Calculated properties

Ga2O3, (100) film, about 12 Å thick by SCAN → calculated bandgap energy 2.51 eV
CeB6 (111) (#221), 4.7 Å film by PBEsol → calculated bandgap energy 0.00 eV
Ta2O5 (#65) by PBE0@PBE → calculated bandgap energy 4.64 eV; vs measured: Ta2O5 (phase not stated): band gap = 4.0 eV
YScN2, (110)-oriented film, about 10 Å thick ({100} on the underlying cubic axes) by PBE (remark: doubtful: the gap is so narrow that the bands may be crossed or inverted) → calculated bandgap energy 0.14 eV
SnSi3C4 (Cm) by r2SCAN → calculated bandgap energy 0.00 eV
Pb2SeTe (110) (#99), 6.3 Å film by PBEsol → calculated bandgap energy 0.89 eV; vs measured: bulk PbSe0.5Te0.5 (alloy, Fm-3m): band gap = 0.3 eV (300 K, optical gap)
MgBiSbO6 (#102) by HSE03 → calculated bandgap energy 1.52 eV
BiNbTe4 (#74) by AM05 → calculated bandgap energy 0.00 eV
SnO (#31), atomically thin sheet, 1 layer by HSE06@PBE → calculated bandgap energy 3.35 eV; vs measured: SnO (P4/nmm): optical gap = 4.2 eV (nanostructure, 1 layer, electron energy-loss onset)
KPbP (#74) by PBEsol → calculated bandgap energy 0.00 eV
CdHgSTe (11-20) (#156), 6.7 Å film by PBE → calculated bandgap energy 1.32 eV
SnSSe (#12) by PBE0@PBE → calculated bandgap energy 2.31 eV; vs measured: SnSSe (alloy, P-3m1): band gap = 1.59 eV (nanostructure, diffuse reflectance)
AlIn4Ga3N8 (P-4) by SCAN → calculated bandgap energy 0.75 eV
NbN, (10-10) film, about 8 Å thick, with Hf for the outermost Nb by r²SCAN+SOC → calculated bandgap energy 0.00 eV
GeSb2SeTe3 (#160), atomically thin sheet, 2 layers by r²SCAN+rVV10 (remark: doubtful: so small a gap may close between the k-points) → calculated bandgap energy 0.07 eV
brookite TiO2 (010) (#61), 13.9 Å film by PBE → calculated bandgap energy 2.28 eV; vs measured: bulk TiO2 (brookite, Pbca): band gap = 3.0 eV